crystal, symmetry, case, observed, functional, remark, result
GaAl4P5, I-4m2, -0.5% biaxial strain parallel to (001), -, GFN1-xTB (tight binding), -, strain energy Es 0.346 meV per atom; mean biaxial stress (tension positive) -0.519 GPa
ZrTi2O6, C2, -, -, PBEsol, without LO-TO splitting, highest optical phonon frequency at Γ 956 1/cm
Cu2In2SSe3, C2, -, -, PET-OMAD-S (machine-learned potential), -, lowest optical-branch frequency at the BZ center (negative for an imaginary mode) 55.86 1/cm
Cs2Mn2Ge2O7, P-31m, -, -, PBE+U, -, total magnetic moment per atom 0.00 μB/atom
NaLaHfSnO6, I-4, -, -, PET-OMAD-S (machine-learned potential), -, cell volume per atom 13.1 Å³/atom
PbSiCl6, C2, +1.2% uniaxial deformation along [100], -, RPBE+D3, doubtful, electron effective mass m* 1.99 m_0
Ni4Si3Ge, Pm, -2.25% biaxial strain parallel to (010), -, PET-OMat-S (machine-learned potential), -, strain energy Es 2.709 meV per atom; mean biaxial stress (tension positive) -1.401 GPa
GeSi7, Amm2, under 4.5 GPa, -, PBEsol, -, calculated Eg 0.29 eV
Pb7S4Se3, R-3m, "R-3m ordered phase, 14% dissimilar pairs", -, SCAN, -, calculated minimum direct band gap 0.462 eV
MnFePtCo5, Pmmm, -2.4% uniaxial deformation along [001], -, PBEsol, doubtful, N(E) within ~0.2 eV of EF 1.521 states/eV per atom; spin polarization ratio near the Fermi energy 0.69 %
MgSnSSe, P-6m2, under 6 GPa, -, rev-vdW-DF2, -, calculated Eg 0.00 eV
HfGe2SiO8, Pm, -, -, PBEsol, -, unit-cell edge length a 4.465 Å; b-axis lattice constant 2.919 Å; c-axis lattice parameter 8.996 Å; crystal density 6.796 g/cc; average nearest-neighbor distance 1.870 Å; angle between the a and c axes of the conventional cell 90.58 degrees
BiSbSe3, -, "two-dimensional structure, isotropic in-plane strain of -1%", -, LDA, doubtful, CBM depth below vacuum 4.87 eV
GaGe2SbTe5, P3m1, -, -, rev-vdW-DF2, -, crystal density 6.335 g/cc; average nearest-neighbor distance 2.929 Å; unit-cell edge length a 4.200 Å; c-axis lattice parameter 16.73 Å; mean distance between the gallium site and the 6 closest atoms 2.937 Å
FePt3, P4/mmm, +0.8% uniaxial deformation along [001], unstrained FePt3 (Pm-3m): volume = 14.42 Å³/atom (diffraction), MEAM (force field), -, cell volume per atom 14.2 Å³/atom
SiTi, Fm-3m, -1.5% biaxial strain parallel to (001), -, r2SCAN, without LO-TO splitting, highest optical phonon frequency at Γ 426 1/cm
HfZrCrN3, P3m1, +1.5% uniaxial deformation along [1-100], -, PET-OMat-S (machine-learned potential), -, cell volume per atom 10.9 Å³/atom
matlockite-type SrFCl, -, -1.5% uniaxial deformation along [100], -, r2SCAN, -, harmonic average of the effective mass of holes over crystal directions 1.534 m_0
SbNbO4, P21/c, started as P21/c, SbNbO4 (Pna21): band gap = 3.12 eV (powder), HSE06@PBE, -, calculated minimum direct band gap 3.711 eV
Mg5S3Se2, R3m, -, -, LDA, -, electron effective mass m* 0.22 m_0
platinum, Fm-3m, -, bulk modulus = 282.7 GPa (298 K), r2SCAN, -, bulk modulus K 273 GPa
Al4B3P7, Cm, +1% biaxial strain parallel to (001), -, PBE, -, cell volume per atom 16.8 Å³/atom
Ge3Si3N8, P-6, -, -, MACE-MPA-0 (machine-learned potential), -, cell volume per atom 11.6 Å³/atom
AgInSSe, Cc, lattice parameters set to AgGaSSe values, -, mBJ, -, electron effective mass m* 0.21 m_0